Calculated properties

DFT-r2SCAN predicts that Al<sub>3</sub>As<sub>2</sub>P in Imm2 (remark: without LO-TO splitting) has a highest-frequency Γ mode without LO–TO splitting of 423 cm^-1. DFT (LDA) predicts that S<sub>2</sub>Sb<sub>4</sub>Se<sub>3</sub>Te in Pm (remark: doubtful: it includes the strain energy of another functional's geometry) has a formation energy per atom of -0.25 eV/atom. DFT (LDA) gives delafossite AgAlO2 in R-3m (at 6 GPa) a V/N of 10.3 A^3/atom. When AgAlO2 (P63/mmc) at ambient pressure is measured, the volume is 11.09 Å³/atom (diffraction). DFT-HSE06 gives As<sub>6</sub>GaIn<sub>5</sub> in P31m a calculated band-gap energy of 0.53 eV. r2SCAN+SOC gives Hf<sub>5</sub>Te in C2/m a density of states within about 0.2 eV of the Fermi energy of 0.739 states/eV per atom. DFT-HSE06 gives Nb2Mo2CN3 in P3m1 (remark: doubtful: it includes the strain energy of another functional's geometry) a formation energy per atom of -0.65 eV/atom. PET-OMat-S (machine-learned potential) gives GeMgN<sub>2</sub> in I-42d a lowest zone-center optical phonon frequency (negative if imaginary) of 245.3 cm^-1. DFT-HSE06 predicts that HfSi<sub>6</sub>Ta<sub>2</sub> in C222 (remark: doubtful: it includes the strain energy of another functional's geometry) has a formation energy per atom of -0.54 eV/atom.